Ti2Si2CrC5 in P3m1 by rSCAN => highest spin moment of any atom 1.992 Bohr magnetons
hexagonal CCsO5Pu in P6_3/mmc by mBEEF => highest spin moment of any atom 3.273 Bohr magnetons
hexagonal Mn4Sb3Sn in P-6m2, UUD spin structure by LDA => highest spin moment of any atom 2.278 Bohr magnetons
tetragonal CoCu2MnTe4 in P-42m by HSE06 => highest spin moment of any atom 4.158 Bohr magnetons
LiOsBi2O6 in R3 by TASK => highest spin moment of any atom 2.251 Bohr magnetons
rhombohedral Bi2FeO6Sr in R3, spin-parallel state by AM05 => highest spin moment of any atom 3.532 Bohr magnetons
spinel nickel germanate, [110] axis strained uniaxially by -1.5% by PBEsol+U => highest spin moment of any atom 1.728 Bohr magnetons [experiment: unstrained Ni2GeO4 (spinel, Fd-3m): ordered moment = 2.2 μB (for Ni, neutron diffraction)]
orthorhombic AgMnNaTe2 in F222 by HSE06 => highest spin moment of any atom 4.363 Bohr magnetons
monoclinic europium dicarbide in C2/c by HSE12s => highest spin moment of any atom 6.916 Bohr magnetons
trigonal Cr3Hf2N6Nb in P3m1, under 10 GPa by HSEsol => highest spin moment of any atom 2.637 Bohr magnetons
VSe in Cmcm by r2SCAN => highest spin moment of any atom 2.395 Bohr magnetons
tetragonal Cr3CuPt4 in P4/mmm by MVS (remark: not the ground state; doubtful) => highest spin moment of any atom 3.056 Bohr magnetons
triclinic C8H28F6N2O4V2 in P-1, under 1 GPa by r2SCAN+D3(BJ) => highest spin moment of any atom 0.792 Bohr magnetons
monoclinic F2MnS6 in C2/m, -3.6% (010) biaxial strain, out-of-plane dimension fixed by M11 => highest spin moment of any atom 4.775 Bohr magnetons
tetragonal CrF6Hf in I4/mmm, ↑↓↑↓ spin stacking of (001) planes by r2SCAN => highest spin moment of any atom 3.760 Bohr magnetons, energy relative to the FM-initialized state -0.81 meV per Cr atom
tetragonal MnS4SiTl2 in I-42m by WC => highest spin moment of any atom 4.135 Bohr magnetons
monoclinic Au4V in C2/m, +3.6% [010]/[100] shear strain by HSE06 (remark: doubtful: the result may have an error that comes from the set-up or the analysis) => highest spin moment of any atom 2.552 Bohr magnetons [experiment: unstrained Au4V (I4/m): ordered moment = 1 μB (for V, pulsed-field magnetization)]
H8Ni3P2O12 in P21/c by TPSSh => highest spin moment of any atom 1.720 Bohr magnetons
Li5Fe2Cr5O12 in C2 by r2SCAN => highest spin moment of any atom 3.620 Bohr magnetons
gamma-MnS in P63mc, at 3 GPa by WC (remark: not the ground state; doubtful: differences from other cells or methods may come from unequal k-meshes, smearings or other settings) => highest spin moment of any atom 3.968 Bohr magnetons, magnetocrystalline anisotropy energy (positive for an easy axis) -0.001 meV atom⁻¹, magnetocrystalline anisotropy energy density (positive for an easy axis) -0.008 MJ/m³, orbital moment of the most magnetic element 0.014 Bohr magnetons [experiment: MnS (wurtzite, P63mc) at ambient pressure: ordered moment = 5 μB (for Mn)]
rhombohedral AmF2O2Rb in R-3m by r2SCAN (remark: doubtful: the cells may be in different spin or electronic states, so their differences needn't come from the stated change) => highest spin moment of any atom 3.530 Bohr magnetons
rhombohedral CrH6La in R-3m by LDA => highest spin moment of any atom 2.457 Bohr magnetons
TiRhCoGe in R3m, +1.6% biaxial strain in the (0001) plane by r2SCAN => highest spin moment of any atom 1.586 Bohr magnetons
tetragonal Cl4FePd in I-4, 90° spin spiral by WC => highest spin moment of any atom 3.484 Bohr magnetons, ΔE vs. the FM-start solution 26.19 meV per Fe atom
SrCu2SbF8 in P-1 by HSE06 => highest spin moment of any atom 0.440 Bohr magnetons
monoclinic CaFeOTe in P2_1/m by r2SCAN => highest spin moment of any atom 3.412 Bohr magnetons
RbIrPO6 in P312 by HSE06 => highest spin moment of any atom 0.741 Bohr magnetons
monoclinic CsGdSSe in P2/m by LDA+U+SOC => highest spin moment of any atom 6.834 Bohr magnetons, maximum absolute site-resolved orbital moment m_orb 0.013 Bohr magnetons
VSeS in Pm by HSE06+D3(BJ) => highest spin moment of any atom 1.287 Bohr magnetons
triclinic C10H14N4NiO10 in P-1, under 6 GPa by vdW-DF-cx => highest spin moment of any atom 1.540 Bohr magnetons
tetragonal As2La2MnS2Zn in P-4m2, +1% (100) biaxial strain, out-of-plane dimension fixed by HSEsol => highest spin moment of any atom 4.245 Bohr magnetons
tetragonal CsO4Rb2Rh in I-4m2 by mBEEF => highest spin moment of any atom 0.927 Bohr magnetons